Calculated properties

Compound  Symmetry  Case  Functional  V/N [Å^3/atom]  measured
Cs₂Au₂Br₅Cl  Fmm2, #42  ε_biax = +3% in the (001) plane  PBE  38.2  -
InAu₃  Fm-3m, #225  -  PET-MAD-S 1.6 (machine-learned potential)  18.5  InAu3 (Pmmn): volume 17.98 Å³/atom (diffraction)
rutile GeO₂  P4₂/mnm, #136  -  PBEsol+D3(BJ)  9.4  volume 9.22 Å³/atom (diffraction)
SrCuHfO₄  I4mm, #107  -  PET-OMat-S (machine-learned potential)  12.6  -
ordered Ge₀.₅Si₂.₅N₄  Pm, #6  -  LDA  10.6  -
Zn₆S₄TeSe  R3, #146  -  PBEsol  21.0  -
CdAlTlTe₄  I-4, #82  -  PBE  35.4  -
rock-salt AgCl  Fm-3m  +1.6% uniaxial strain along [001]  GFN1-xTB (tight binding)  21.9  unstrained AgCl (Fm-3m): volume 21.33 Å³/atom (diffraction)